First-principles data

EAM (force field) run on Ta2Mo in P-3m1 finished: compression modulus = 208 GPa
DFT (r2SCAN) run on hexagonal VB2, Al dopant on a vanadium site (Al_{V}), 1 of 8 replaced finished: lattice parameter a = 2.982 Å, c lattice constant = 3.046 Å, average nearest-neighbor distance at the 12-coordinate dopant site = 2.298 Å, relative change in mean atomic volume = 0.651 %
hybrid DFT (HSE06) run on BiMnO3 in Pnma, (001) surface, 8.1 Å film (remark: doubtful) finished: calculated band gap = 1.44 eV [measured: bulk BiMnO3 (monoclinic distorted perovskite, C2/c): band gap = 0.9 eV (powder, soft X-ray emission and absorption)]
MACE-MPA-0 (machine-learned potential) run on HgZn2Se2Te in P3m1 finished: modulus of rigidity (Hill average) = 17.95 GPa, Young's modulus E in the Hill approximation = 47.58 GPa, single-crystal elastic constant C11 = 73.06 GPa, single-crystal elastic constant C12 = 32.14 GPa, single-crystal elastic constant C13 = 28.33 GPa, single-crystal elastic constant C33 = 85.08 GPa
DFT-PBEsol run on Pb3CdSSe3 in Cm finished: ΔEf = -0.52 eV per atom
DFT (r2SCAN) run on In2Ga4N5As in P3, neutral Ga vacancy (4-fold site), 36-atom cell, from the pure elements finished: defect formation energy = 7.42 eV
optB88-vdW run on Zr2Ni2GeSb in Fdd2, Ta dopant on a Zr site (Ta_{Zr}), 1 of 8 replaced finished: near-Fermi-level density of states (DOS, window half-width ≈ 0.4 eV) = 0.477 states/eV per atom
MACE-MPA-0 (machine-learned potential) run on AgTl2AsSe4 in P1, Pb dopant on an Ag site (Pb_{Ag}), 1 of 4 replaced finished: substitution energy = -0.60 eV
hybrid DFT (HSE06) run on Zr2GaSb3 in P-4m2 finished: near-Fermi-level density of states (DOS, window half-width ≈ 0.4 eV) = 0.280 states/eV per atom
DFT (r2SCAN) run on Hf2AgAuCu8 in P-4m2 finished: near-Fermi-level density of states (DOS, window half-width ≈ 0.4 eV) = 0.411 states/eV per atom, mixing energy relative to HfAuCu4 and HfAgCu4 in the F-43m structure = -1.322 meV atom⁻¹
DFT (LDA) run on HfGa2-type TiAl2 finished: near-Fermi-level density of states (DOS, window half-width ≈ 0.4 eV) = 0.467 states/eV per atom
DFT-PBEsol run on Y4ZnGa3 in Imm2, (1 0 0) surface plane, thickness t = 4.0 Å finished: near-Fermi-level density of states (DOS, window half-width ≈ 0.2 eV) = 1.036 states/eV per atom